1. MnPt<sub>7</sub> [Cmmm, #65], -0.75% biaxial strain in the (001) plane: PBEsol volume 14.7 Å³ per atom
2. TiVO<sub>4</sub> [I-4m2, #119], +0.75% biaxial strain in the (001) plane: r2SCAN volume 11.1 Å³ per atom
3. HfAlGe [Cmcm, #63], +1.5% biaxial strain in the (001) plane: r2SCAN volume 18.0 Å³ per atom
4. PbS (lead sulfide) [I4/mmm, #139]: LDA volume 24.5 Å³ per atom [experimental value: PbS (Fm-3m): volume 26.06 Å³/atom (250 K, diffraction)]
5. CoCuAl [I4mm, #107]: PBEsol volume 11.6 Å³ per atom
6. H<sub>2</sub>FeO<sub>2</sub> [C2/m, #12]: rev-vdW-DF2 (remark: not the ground state) volume 8.2 Å³ per atom [experimental value: H2FeO2 (Cmcm): volume 7.45 Å³/atom (diffraction)]
7. TaNbO<sub>4</sub> [Pmn2<sub>1</sub>, #31], at 20 GPa: r2SCAN volume 10.8 Å³ per atom
8. RbFeO<sub>6</sub>I [P312, #149], at 5 GPa: LDA+U (remark: doubtful: it relaxed to a cell whose proportions differ from the given one's by over 8%) volume 14.3 Å³ per atom
9. Bi<sub>2</sub>AlS<sub>4</sub>Cl [C2/m, #12]: r2SCAN volume 23.5 Å³ per atom
10. TiRuBr6 [P-31m], +1% biaxial strain in the (0001) plane: LDA volume 25.5 Å³ per atom
11. MgAlInGeO<sub>6</sub> [R3, #146]: HSE06 volume 10.1 Å³ per atom
12. Y<sub>4</sub>CuAuZn<sub>2</sub> [Pmm2, #25]: vdW-DF-C09 volume 21.1 Å³ per atom
13. HfV<sub>3</sub> [P4/nmm, #129]: MS1 volume 15.4 Å³ per atom
14. AgGaP<sub>2</sub>Se<sub>6</sub> [P-31c, #163], +0.5% biaxial strain in the (0001) plane: rev-vdW-DF2 volume 23.7 Å³ per atom [experimental value: unstrained AgGaP2Se6 (P-31c): volume 23.44 Å³/atom (diffraction)]
15. MoSnS<sub>2</sub>Te<sub>2</sub> [P-3m1, #164]: LDA volume 21.7 Å³ per atom
16. MgHf<sub>2</sub>Ni<sub>4</sub>Al [P-3m1, #164], +1% biaxial strain in the (10-10) plane: r2SCAN volume 14.7 Å³ per atom
17. W<sub>5</sub>Mo [P4/mmm, #123]: PBEsol volume 15.7 Å³ per atom
18. Rb3KCu2P2 [Pm]: PET-MAD-S 1.6+D3(BJ) (machine-learned potential) volume 27.6 Å³ per atom
19. Fe<sub>4</sub>Co<sub>4</sub>SiGe<sub>3</sub> [Cm, #8]: r2SCAN (remark: doubtful: this method may have relaxed the cell to another structure than the given one) volume 11.9 Å³ per atom
20. CuPt<sub>3</sub>Au<sub>3</sub>In<sub>3</sub> [P3m1, #156]: PET-OMat-S (machine-learned potential) volume 19.4 Å³ per atom
21. HgZn<sub>3</sub>S<sub>3</sub>Te [R3m, #160], -0.8% biaxial strain in the (0001) plane: PET-MAD-S 1.6 (machine-learned potential) volume 22.7 Å³ per atom
22. TiCo<sub>5</sub> [F-43m, #216]: LDA volume 10.9 Å³ per atom
23. CSe<sub>2</sub> (carbon diselenide) [Pnma, #62]: rVV10 volume 28.1 Å³ per atom
24. Ca<sub>3</sub>Hf<sub>2</sub>S<sub>7</sub> [I4/mmm, #139]: PBEsol volume 23.3 Å³ per atom